* RbC₂N₂Br in C2/m: DFT-PBEsol formation energy per atom 0.10 eV atom⁻¹
* MoAs in P4/nmm: DFT-PBEsol basal-plane ρλ 8.555 10⁻¹⁶ Ω m², out-of-plane (c-axis) ρλ product 10.47 10⁻¹⁶ Ω m²
* WAlO4 in C2/m: PET-MAD-S 1.6+D3(BJ) (machine-learned potential) atomic volume 9.8 Å³ per atom [measured: volume 9.78 Å³/atom (diffraction)]
* BaNiSn₃ in I4mm, +1% biaxial strain in the (001) plane: DFT-HSE06 atomic volume 25.7 Å³ per atom
* Mo₂GaC MAX phase: DFT (LDA) D(E) averaged from about 0.2 eV below to about 0.2 eV above E_F 0.548 states/eV per atom
* InAlGa₂TeSe₃ in Cm, -0.8% biaxial strain in the (100) plane: DFT (LDA) atomic volume 26.3 Å³ per atom
* KTlBa₂Br₆ in R3: PET-MAD-S 1.6 (machine-learned potential) (remark: without LO-TO splitting) highest-frequency Γ mode without LO–TO splitting 133 cm^-1
* zircon-type LuVO₄, +2.4% biaxial strain in the (001) plane: DFT-PBEsol strain energy 11.19 meV per atom, direction-averaged in-plane stress σ_ip (positive for tension) 5.584 GPa
* TiIrCoAl in F4̄3m, at 8 GPa: WC (remark: doubtful: the average over energy may be far from the value at the Fermi level itself, and can even change the other way) D(E) averaged from about 0.2 eV below to about 0.2 eV above E_F 0.391 states/eV per atom, spin polarisation near the Fermi level 67.48 %
* RbKZn₂F₆ in Fm3̄m: DFT-PBEsol atomic volume 13.6 Å³ per atom
* vacancy-ordered double perovskite Rb₂SnCl₆, -2% uniaxial strain along [001]: DFT-PBEsol static dielectric constant 7.7
* K₂TeS₂ in Cmc2₁: MS2 (remark: doubtful: it includes the strain energy of another functional's geometry) formation energy per atom -0.94 eV atom⁻¹
* Fr2CuCl5 in P4/mmm: DFT-HSE06 atomic volume 35.4 Å³ per atom
* GaN: PET-OMAD-S (machine-learned potential) bulk modulus 182 GPa [measured: bulk modulus 200 GPa (recommended rounded value)]
* TiSi2-type TiGe₂: optB86b-vdW D(E) averaged from about 0.2 eV below to about 0.2 eV above E_F 0.370 states/eV per atom
* PbSi₃CGe₃ in Pmm2, +1.2% biaxial strain in the (100) plane: PET-MAD-S 1.6 (machine-learned potential) (remark: without LO-TO splitting) highest-frequency Γ mode without LO–TO splitting 730 cm^-1
* Ni₅SnSb in P4/mmm, on the lattice of Pt5SnSb: DFT-HSE06 calculated band-gap energy 0.00 eV
* Au2ZnSiTe4 in I-42m: optB88-vdW lowest optical-branch frequency at the BZ center (negative for an imaginary mode) -30.52 cm^-1
* NiAs-type BaO, +1.2% uniaxial strain along [1-100]: DFT-HSE06 lowest optical-branch frequency at the BZ center (negative for an imaginary mode) 76.22 cm^-1
* Be₄CdZn₃Te₈ in P3m1: DFT-PBEsol zero-frequency electronic refractive index (directional average) 2.848
* TlGeI₃ in R3̄, on the lattice of TlSnI3: DFT-HSE06 lowest optical-branch frequency at the BZ center (negative for an imaginary mode) 14.17 cm^-1
* CaSc2Ru in P4/mmm: DFT-PBEsol elastic stiffness constant C44 23.55 GPa, polycrystalline Poisson's ratio ν (Hill average) 0.282, polycrystalline longitudinal sound velocity 4.848 km/s, v_t (polycrystal) 2.671 km/s, Debye characteristic temperature from elastic data 310.8 K
* Al2SnSe in I-42d: DFT (LDA) (remark: doubtful) ε_∞ (isotropic average) 13.94, zero-frequency electronic refractive index (directional average) 3.734
* MgRh₂B₂ in I4/mmm: DFT-r2SCAN ab-plane electron-phonon resistivity at 300 K 12.02 uOhm cm, phonon contribution to the c-axis resistivity at 300 K 23.30 uOhm cm, λ_ep 0.201, electronic mean free path at T = 300 K 21.23 nm